Sc2PSe in #123 | TM | density of states within about 0.2 eV of the Fermi level: 0.367 states/eV per atom | mean Fermi velocity: 6.650 10⁵ m/s
BaSc2HfO6 (barium scandium hafnium oxide) in #146 | r²SCAN | formation energy: -3.64 eV per atom
B2 CoHf in #221 | LAK (remark: not the ground state) | magnetic moment: 0.49 μB per atom
intermetallic HfPtPdAu in #119 | BEEF-vdW | calculated band gap: 0.00 eV
chalcopyrite MgSiN2 in I-42d, +1% biaxial strain in the (001) plane | DD-RSH-CAM | calculated smallest direct gap: 5.894 eV; vs expt.: MgSiN2 (Pna21): smallest direct gap 6.35 eV (film, optical transmittance)
LiIBr2 in R-3m | DD-RSH-CAM | calculated smallest direct gap: 2.557 eV
intermetallic MnRuPtAl in #216 | r²SCAN+SOC | magnetic moment: 1.02 μB per atom
intermetallic NiIn4 in #221 | HISS+SOC | density of states within about 0.2 eV of the Fermi level: 0.421 states/eV per atom
intermetallic NbAu2 in #191, under an applied pressure of 12 GPa | LDA | volume: 15.8 Å³ per atom; vs expt.: NbAu2 (P6/mmm) at ambient pressure: volume 16.89 Å³/atom (diffraction)
BaSiF6 in Fm-3m | PBEsol | bulk modulus: 49 GPa
W2AuPd3 in Pmm2, +1.6% uniaxial strain along [001] | MS-PBEl | density of states within about 0.2 eV of the Fermi level: 0.503 states/eV per atom | energy relative to the unstrained cell: 3.863 meV/atom | uniaxial stress, positive in tension: 5.154 GPa
Na4CaSb2 (sodium calcium antimonide) in #166 | r²SCAN+rVV10 | volume: 28.1 Å³ per atom